Simulation summary

In the lab, BiVO4 (Pbcn) shows a volume of 13.46 Å³/atom (diffraction). According to r2SCAN+D3, BiVO4 (space group P21) (no spin) has a volume of 12.6 Å³ per atom.

According to hybrid DFT (HSE06), SrPbTi2O6 (space group P4mm, #99) has a volume of 12.3 Å³ per atom.

According to DFT (r2SCAN), molybdenum diphosphide (MoP2) (space group Cmc21, #36) has a volume of 14.8 Å³ per atom.

Experiment gives LaAuCd (P-62m) a volume of 24.74 Å³/atom (diffraction). According to r2SCAN+rVV10, LaAuCd (space group P-62m) has a volume of 24.8 Å³ per atom.

According to DFT (r2SCAN), CoRh2Zn (space group Fm-3m, #225) has a volume of 13.2 Å³ per atom.

According to rev-vdW-DF2, LiSc(CN2)2 (space group C2/m, #12) has a volume of 11.3 Å³ per atom.

At the DFT (r2SCAN) level, skutterudite Sn3Ir2Se3 (space group R-3) shows a volume of 22.9 Å³ per atom.

At the DFT (r2SCAN) level, ZrCuSiAs (space group P4/nmm, #129) shows a volume of 16.2 Å³ per atom.

According to DFT (PBEsol), Ba2YAsO6 (space group Fm-3m, #225) has a volume of 13.6 Å³ per atom.

At the r2SCAN+rVV10 level, CsI(IO3) (space group P-1, #2) shows a volume of 26.0 Å³ per atom.

When Na2PdCl4 (P4/ncc) is measured, the volume is 24.56 Å³/atom (diffraction). According to DFT (r2SCAN), Na2PdCl4 (space group I4/m) (no spin) has a volume of 24.5 Å³ per atom.

According to DFT (r2SCAN), Li6CaMg2O6 (space group R-3, #148) has a volume of 9.1 Å³ per atom.

At the vdW-DF3-opt2 level, K2CdF4 (space group I4/mmm, #139) shows a volume of 18.2 Å³ per atom.

According to r2SCAN+rVV10, TaSeF3 (space group Cmc21, #36) has a volume of 18.6 Å³ per atom.

At the DFT (r2SCAN) level, LiPdCuSi (space group F-43m, #216) shows a volume of 12.3 Å³ per atom.

Measurements on Bi2O3 (P-421c) find a volume of 16.88 Å³/atom (diffraction). At the DFT (r2SCAN) level, Bi2O3 (space group P-3m1) shows a volume of 15.3 Å³ per atom.

According to DFT (r2SCAN), Na2GeS3 (space group P21/c, #14) has a volume of 23.5 Å³ per atom.

At the DFT (r2SCAN) level, Mo2P3 (space group P-6m2, #187) shows a volume of 15.6 Å³ per atom.

Measurements on V2B3 (Cmcm) find a volume of 8.41 Å³/atom (diffraction). At the DFT (r2SCAN) level, V2B3 (space group Cmcm, #63) shows a volume of 8.2 Å³ per atom.

As measured, LuRu3B2 (P6/mmm) has a volume of 12.88 Å³/atom (diffraction). According to DFT (PBEsol), LuRu3B2 (space group P6/mmm, #191) has a volume of 12.7 Å³ per atom.

At the DFT (r2SCAN) level, ScAl2BC2O2 (space group P-3m1) shows a volume of 11.4 Å³ per atom.

According to r2SCAN+rVV10, Cs2ZnInCl5 (space group I4/mcm) has a volume of 31.6 Å³ per atom.

According to DFT (r2SCAN), CaBeC (space group P63/mmc) has a volume of 12.3 Å³ per atom.

In the lab, VO(AsO4) (P21/c) shows a volume of 11.92 Å³/atom (298 K, diffraction). According to DFT (r2SCAN), VO(AsO4) (space group P4/n) has a volume of 11.9 Å³ per atom.

At the DFT (r2SCAN) level, CaHo3Ni4B16 (space group P4/nmm, #129) shows a volume of 9.9 Å³ per atom.

As measured, ZrCo (Pm-3m) has a volume of 16.09 Å³/atom (diffraction). At the DFT (r2SCAN) level, CsCl-type zirconium cobalt shows a volume of 16.5 Å³ per atom.

At the DFT (r2SCAN) level, Rb2BaS2 (space group P-3m1, #164) shows a volume of 35.5 Å³ per atom.

At the DFT (r2SCAN) level, BaIrTlH6 (space group F-43m, #216) shows a volume of 14.5 Å³ per atom.

When CdIn2S4 (Fd-3m) is measured, the volume is 22.48 Å³/atom (diffraction). At the r2SCAN+rVV10 level, CdIn2S4 (space group Fd-3m) shows a volume of 22.9 Å³ per atom.

At the DFT (r2SCAN) level, strontium mononitride (SrN) (space group C2/m, #12) shows a volume of 21.4 Å³ per atom.

According to r2SCAN+rVV10, ternary skutterudite Rh2Ge3Se3 (space group R-3) has a volume of 19.6 Å³ per atom.

According to DFT (r2SCAN), Nb5Bi2 (space group I4/mmm, #139) has a volume of 22.2 Å³ per atom.